DFT results

crystal  symmetry  method  volume [Å³ per atom]  measured
ScVO4  Cmcm, no. 63  DFT (r2SCAN)  13.1  ScVO4 (I41/amd): volume 11.72 Å³/atom (diffraction)